First-principles data

compound	symmetry	case	functional	remark	theoretical band-gap energy [eV]	observed
antifluorite Mg<sub>2</sub>Ge	No. 225	-	DFT-PBEsol	doubtful: the gap is so narrow that the bands may be crossed or inverted	0.08	band gap = 0.54 eV (antifluorite, 298 K)
Na<sub>2</sub>AlGaTe<sub>4</sub>	No. 121	-	vdW-DF-C09	-	0.54	-
β-cristobalite SiO<sub>2</sub>	No. 122	+2% uniaxial strain along [110]	DFT-PBEsol	-	5.72	unstrained SiO2 (amorphous, fused silica): band gap = 8.9 eV
Sc<sub>2</sub>O<sub>2</sub>IBr	No. 12	-	rVV10	-	1.89	-
InGa<sub>3</sub>P<sub>3</sub>Sb	No. 156	-	hybrid DFT (HSE06)	-	0.36	-
GaAl2P3	I-4m2	at 0.5 GPa	hybrid DFT (HSE06)	-	2.28	-
Ba2CdIn	Fm-3m	on the lattice of Ba2ZnIn	SCAN+rVV10	-	0.00	-
Li<sub>4</sub>CaN<sub>2</sub>	No. 166	-	hybrid DFT (HSE06)	-	0.00	-
B<sub>2</sub>PAs	No. 122	-4.5% uniaxial strain along [110]	hybrid DFT (HSE06)	-	1.41	-
wurtzite ZnTe	P63mc	-	HSEsol	-	2.13	ZnTe (P63mc): band gap = 2.3 eV (nanostructure, micro-photoluminescence of single nanowires at room temperature)
Ga<sub>2</sub>AlNP<sub>2</sub>	No. 119	+1.5% uniaxial strain along [001]	revPBE0	-	2.13	-
PbHg2ZnTe4	R3m	on the lattice of CdHg2ZnTe4	vdW-DF3-opt1	doubtful: the gap is so narrow that the bands may be crossed or inverted	0.12	-
AgSnSb	No. 156	-	DFT (LDA)	-	0.00	-
Cu<sub>4</sub>Ni<sub>2</sub>Sn<sub>3</sub>Sb<sub>3</sub>	No. 155	-	HISS	-	0.00	-
NbAu<sub>3</sub>	No. 59	-	r²SCAN-L	-	0.00	-
MgCd<sub>2</sub>Se<sub>2</sub>Te	No. 8	-	SCAN+rVV10	-	1.07	-